Simulation summary

formula  symmetry  case  expt.  method  result
TiSrO₃  No. 148  -1.5% biaxial strain in the (10-10) plane  unstrained TiSrO3 (cubic perovskite): smallest direct gap 3.75 eV (298 K, Gamma-Gamma)  DFT-HSE06  calculated smallest direct gap 5.384 eV
Ca₅P₈  No. 12  -  -  optPBE-vdW  volume 23 Å³/atom
double perovskite NbScBa₂O₆  -  -  a = 8.234 Å (X-ray powder diffraction)  DFT-HSE06  density 6.096 g/cm³; mean distance to the nearest neighbour 2.185 Å; lattice constant a 8.213 Å; mean distance from the Sc site to its 6 nearest neighbours 2.117 Å
Co₄VTiTa₆  No. 38  -  -  PET-OMat-S (machine-learned potential)  transverse speed of sound in a polycrystal 2.147 km/s; elastic Debye temperature 291.4 K